Simulation summary

compound, space group, case, theory, result, measured
Rb₃TeF, "Pm3̄m, No. 221", -, AM05, calculated smallest direct gap 2.125 eV, -
Al₃BN₂P₂, "P4̄m2, No. 115", under biaxial strain of +0.8% in the (001) plane, DFT (PBEsol), calculated smallest direct gap 0.439 eV, -
AlB4N5, R3m, -, HSE03, calculated smallest direct gap 5.261 eV, -
CdAlSiN₃, "P2₁, No. 4", -, GLLB-SC, calculated smallest direct gap 4.151 eV, -
GeInF₅, "C2/c, No. 15", keeping the GeBiF₅ lattice, sX-LDA, calculated smallest direct gap 4.231 eV, -
CuBS₂, "I4̄2d, No. 122", under biaxial strain of +2% in the (110) plane, evGW0@r²SCAN, calculated smallest direct gap 2.575 eV, "unstrained CuBS2 (I-42d): band gap 3.61 eV (powder, UV-Vis diffuse reflectance)"
Mg₂AgGaTe₄, "I4̄2m, No. 121", -, AM05, calculated smallest direct gap 1.224 eV, -
Ca4Sn2SeS7, Pm, -, HSE06 hybrid DFT, calculated smallest direct gap 1.737 eV, -
CsZnTlF₄, "I4mm, No. 107", "ε_[001] = +3%, uniaxial", HISS+SOC, calculated smallest direct gap 5.739 eV, -
BaZrS₃, "R3̄c, No. 167", -, r²SCANh, calculated smallest direct gap 1.795 eV, "BaZrS3 (distorted perovskite, Pnma): band gap 1.81 eV (ceramic, 300 K, photoluminescence)"
KLaSnF₆, "P3, No. 143", -, HSE06 hybrid DFT, calculated smallest direct gap 5.371 eV; hole mass (harmonic mean over directions) 2.496 m_e; shear modulus (Hill average) 19.73 GPa; Young's modulus (Hill average) 51.02 GPa; elastic constant C11 59.15 GPa; elastic constant C12 28.00 GPa, -
Cd₃Zn₃SeTe₅, "P3m1, No. 156", "ε_[0001] = +1%, uniaxial", MGGAC, calculated smallest direct gap 1.402 eV, -
Ag2PbGeS2Se2, C2, -, WC, calculated smallest direct gap 0.867 eV, -
K₂CuIrH₆, "P3̄m1, No. 164", under biaxial strain of +1% in the (0001) plane, mBJ, calculated smallest direct gap 2.655 eV, -
SnCl3, C2/m, -, HSEsol, calculated smallest direct gap 3.741 eV, -
BN, Fmm2, -1% biaxial strain in the (010) plane, DD-PBE0, calculated smallest direct gap 6.704 eV, "BN (hexagonal (layered), P63/mmc): smallest direct gap 6.42 eV (film, 300 K, photocurrent excitation spectroscopy)"
KLiO, "P4/nmm, No. 129", -, B3PW91, calculated smallest direct gap 5.285 eV, -
AlBNP, "Pmc2₁, No. 26", "biaxially strained by +3% in the (001) plane, cell otherwise fixed", HSE12s, calculated smallest direct gap 1.467 eV, -
chalcostibite CuSbS2, Pnma, -0.5% biaxial strain in the (001) plane, TM, calculated smallest direct gap 0.876 eV, "unstrained CuSbS2 (Pnma): smallest direct gap 1.6 eV (300 K, optical absorption)"
SrAl₂S₄, "I422, No. 97", -, HSE06 hybrid DFT, calculated smallest direct gap 5.003 eV, -
vacancy-ordered double perovskite Cs₂SnBr₆, "Fm3̄m, No. 225", -, DD-r²SCANH, calculated smallest direct gap 3.882 eV, -
KSrRhH6, F-43m, +1% biaxial strain in the (110) plane, r2SCAN meta-GGA, calculated smallest direct gap 3.360 eV, -
BiSb₃P₄Se₄, "P1, No. 1", keeping the BiSb₃P₄S₄ lattice, HSE06+D3(BJ), calculated smallest direct gap 1.280 eV, -
SrZnP, C2/m, on the lattice of CaZnP, HSE06 hybrid DFT, calculated smallest direct gap 1.301 eV, -